Compound  Space group  Theory  Remark  E_form [eV per atom]  expt.
wurtzite Si0.5Ge0.5  #186  PBE  -  0.0  -
ferroelectric lithium niobate  -  LDA  -  -3.0  formation enthalpy = -1342 kJ/mol (rhombohedral, powder, 298 K, oxide melt solution calorimetry with thermochemical cycle)
Ag6CTe  #187  PBE  -  0.7  -
Au4CuAl5  P-6m2  PBEsol  -  -0.2  -
Mo3ReTe8  #25  PET-MAD-S 1.6 (machine-learned potential)  doubtful: it includes the strain energy of another functional's geometry  -0.2  -
ordered Zr0.5Ti0.5O  #174  SevenNet-l3i5 (machine-learned potential)  -  -2.5  -
NaScHfTiO6  #216  MACE-MPA-0 (machine-learned potential)  -  -2.9  -
2H-gallium phosphide  -  r2SCAN  doubtful: it includes the strain energy of another functional's geometry  -0.5  GaP (cubic, F-43m): formation enthalpy = -102.5 kJ/mol, or -0.5312 eV/atom (298 K)
Pd3Cu3Sn2  #25  SevenNet-l3i5 (machine-learned potential)  -  -0.3  -
B3 zinc oxide  -  r²SCAN+D3(BJ)  -  -1.6  ZnO (P63mc): formation enthalpy = -83.17 kcal/mol (powder, 298 K, inactive, BET 0.5 m2/g)
IrPtGeSi  #31  LAK  doubtful: it includes the strain energy of another functional's geometry  -0.5  -
LiBeSb  #186  PW91  -  -0.3  -